C22H30N12NiO8 (space group P-1) / r²SCAN+rVV10 / μ_0M_s: 0.036 T
Mo-Pd-Sn compound MoPd$_{12}$Sn$_3$ (space group P4/mmm, #123) / r²SCAN / μ_0M_s: 0.061 T / DOS spin polarization at E$_F$: 52 %
PuP$_4$O$_{12}$ (space group P-1, #2) / r²SCAN / μ_0M_s: 0.21 T
V13Mn2 (space group P-1) / r²SCAN / μ_0M_s: 0.17 T / DOS spin polarization at E$_F$: -10 %
silver scandium fluoride (Ag$_3$ScF$_7$) (space group Cm, #8) / r²SCAN / μ_0M_s: 0.075 T / DOS spin polarization at E$_F$: -100 %
Zr-Co-Pb compound Zr$_5$CoPb$_3$ (space group P6$_3$/mcm, #193) / r²SCAN / μ_0M_s: 0.037 T / DOS spin polarization at E$_F$: 4 %
Ti-Nb-Mn compound Ti$_3$NbMn$_4$ (space group Pmmm, #47) / r²SCAN / μ_0M_s: 0.26 T / DOS spin polarization at E$_F$: -69 %
RbV(SO$_4$)$_2$ (space group P-3, #147) / r²SCAN+U / μ_0M_s: 0.14 T
scandium zirconium manganese antimonide (Sc$_3$Zr$_3$MnSb$_2$) (space group P-62m, #189) / r²SCAN / μ_0M_s: 0.076 T / DOS spin polarization at E$_F$: 33 %
V-Mo-Co compound V$_2$MoCo$_9$ (space group R3m, #160) / r²SCAN / μ_0M_s: 0.43 T / DOS spin polarization at E$_F$: -68 %
KBaTiF6 (space group C2/c) / r²SCAN+U / μ_0M_s: 0.071 T
Ni-Rh-Pd compound NiRh$_6$Pd (space group C2/m, #12) / r²SCAN / μ_0M_s: 0.30 T / DOS spin polarization at E$_F$: -14 %
Fe-Cu-Ga compound Fe$_2$CuGa (space group I4/mmm, #139) / r²SCAN / μ_0M_s: 1.22 T / DOS spin polarization at E$_F$: -26 %; vs expt.: Fe2CuGa (F-43m): saturation moment per atom 0.9 μB (polycrystal, 5 K, SQUID magnetometry at 5 T)
magnesium nickel rhodium boride (Mg$_2$NiRh$_5$B$_2$) (space group P4/mbm, #127) / r²SCAN / μ_0M_s: 0.14 T / DOS spin polarization at E$_F$: -9 %
full-Heusler Cu$_2$MnIn / r²SCAN / μ_0M_s: 0.80 T / DOS spin polarization at E$_F$: -23 %; vs expt.: saturation magnetisation 0.77 T (low temperature, T to 0 K)
Ti-Mo-Cu compound Ti$_4$MoCu (space group P4/mmm, #123) / r²SCAN / μ_0M_s: 0.13 T / DOS spin polarization at E$_F$: -14 %
Hf-Mn-Cu compound Hf$_2$MnCu (space group P4/mmm, #123) / r²SCAN / μ_0M_s: 0.32 T / DOS spin polarization at E$_F$: -32 %
sodium plutonium tin bromide (NaPuSn$_2$Br$_8$) (space group P-1, #2) / r²SCAN+rVV10 / μ_0M_s: 0.14 T
tungsten manganese boride (W$_2$MnB$_2$) (space group Immm, #71) / r²SCAN / μ_0M_s: 0.45 T / DOS spin polarization at E$_F$: -3 %
Sc3TaMn8 (space group P1) / r²SCAN / μ_0M_s: 0.011 T / DOS spin polarization at E$_F$: -5 %
vanadium oxide (V$_9$O$_{17}$) (space group P1, #1) / r²SCAN+U / μ_0M_s: 0.49 T
Zr2Co6B (space group Fm-3m) / r²SCAN / μ_0M_s: 0.31 T / DOS spin polarization at E$_F$: -85 %
Ti$_3$PdPt$_2$Zn$_2$Al (space group Amm2, #38) / r²SCAN / μ_0M_s: 0.042 T / DOS spin polarization at E$_F$: 11 %
lithium niobium oxide (Li$_7$Nb$_8$O$_{24}$) (space group P1, #1) / r²SCAN / μ_0M_s: 0.027 T